Computed values

[MACE-MPA-0 (machine-learned potential)] CdLiNaO₂ (No. 12), +0.75% biaxial strain in the (001) plane (remark: without LO-TO splitting): highest Γ-point phonon frequency = 516 cm^-1
[PET-OMat-S (machine-learned potential)] AuGa₆La (No. 123), +2% biaxial strain in the (100) plane (remark: without LO-TO splitting): highest Γ-point phonon frequency = 234 cm^-1
[PET-MAD-S 1.6 (machine-learned potential)] delafossite CuInO₂ (No. 166) (remark: without LO-TO splitting): highest Γ-point phonon frequency = 660 cm^-1; vs measured: highest zone-centre phonon = 678 cm⁻¹ (3-layer polytype, powder, Raman)
[DFT-PBEsol] HfNbSi₆Ta (No. 3) (remark: without LO-TO splitting): highest Γ-point phonon frequency = 397 cm^-1
[r2SCAN+D3(BJ)] O₂S₂Sb₄SeTe (No. 8), +2% uniaxial strain along [010] (remark: without LO-TO splitting): highest Γ-point phonon frequency = 587 cm^-1
[MACE-MPA-0 (machine-learned potential)] Ge₄S₂SeTe (No. 160) (remark: without LO-TO splitting): highest Γ-point phonon frequency = 218 cm^-1
[DFT-PBEsol] NiSnZr₂ (No. 11) (remark: without LO-TO splitting): highest Γ-point phonon frequency = 221 cm^-1
[DFT-r2SCAN] Ca₂NO₃Ta (No. 63), on the lattice of Sr2TaNO3 (remark: without LO-TO splitting): highest Γ-point phonon frequency = 1002 cm^-1